DFT results

hexagonal strontium nickel copper arsenide Sr2NiCuAs2 [P-6m2] by PBEsol => cell volume per atom 21 Å³/atom
monoclinic titanium molybdenum rhenium sulfide TiMoReS6 [Cm], at 4.5 GPa by r2SCAN+D3(BJ) => cell volume per atom 17 Å³/atom
gamma-Ge3N4, at 5 GPa by PBEsol => cell volume per atom 10 Å³/atom
cubic Ti-Ir-Zn-Al compound TiIrZnAl [F-43m], -1% uniaxial strain along [111] by PBEsol => cell volume per atom 14 Å³/atom
LaCuO3 [Ama2] by PBEsol => cell volume per atom 14 Å³/atom [expt.: LaCuO3 (P4/mmm): volume = 11.59 Å³/atom (diffraction)]
Ba2PtZnSb2 [Amm2] by MACE-MPA-0 (machine-learned potential) => cell volume per atom 31 Å³/atom
monoclinic CdZn2SeS2 [Cc] by HSE06 => cell volume per atom 23 Å³/atom
CsKPdGe2 [P-6m2], +2% biaxial strain in the (10-10) plane by r2SCAN => cell volume per atom 43 Å³/atom
NbGe2 [I4/mmm] by PET-OMAD-S (machine-learned potential) => cell volume per atom 16 Å³/atom
cubic Au-Al compound Au2Al [Fm-3m] by vdW-DF3-opt2 => cell volume per atom 18 Å³/atom
orthorhombic AcAg2BS4 [I222], -3.6% uniaxial strain along [100] by PBEsol => cell volume per atom 19 Å³/atom
tetragonal Ti-Ni-Ga compound TiNi2Ga [P4/mmm] by vdW-DF-C09 => cell volume per atom 13 Å³/atom [expt.: TiNi2Ga (Fm-3m): volume = 12.71 Å³/atom (diffraction)]
rhombohedral In5As4Sb [R3m], at 0.5 GPa by HSE06 => cell volume per atom 30 Å³/atom
K2LuInO4 [P2/m] by MACE-MPA-0+D3(BJ) (machine-learned potential) => cell volume per atom 15 Å³/atom
hexagonal Nb4AlSiC2 [P-6m2] by r2SCAN => cell volume per atom 14 Å³/atom
tetragonal Hf-Ti-Mn-Pd compound HfTiMnPd [P4mm] by HSE06 => cell volume per atom 16 Å³/atom
tetragonal indium gallium aluminum nitride InGaAl2N4 [I-42m], -1.2% biaxial strain in the (001) plane by PET-OMat-S (machine-learned potential) => cell volume per atom 12 Å³/atom
Cr6S [P-31m] by r2SCAN => cell volume per atom 12 Å³/atom
orthorhombic Nb4TeSe [Imma] by LDA => cell volume per atom 20 Å³/atom
tetragonal Ti-Zr-Zn compound Ti2ZrZn [P4mm] by LDA => cell volume per atom 17 Å³/atom
trigonal V-Mo compound VMo2 [P-3m1] by optB88-vdW => cell volume per atom 15 Å³/atom
monoclinic SrRuO4F [C2/m] by SevenNet-l3i5 (machine-learned potential) => cell volume per atom 21 Å³/atom
Zr4PdAu [Cmmm] by HSE06 => cell volume per atom 21 Å³/atom
Hf5Hg [P4/mmm] by PBEsol => cell volume per atom 21 Å³/atom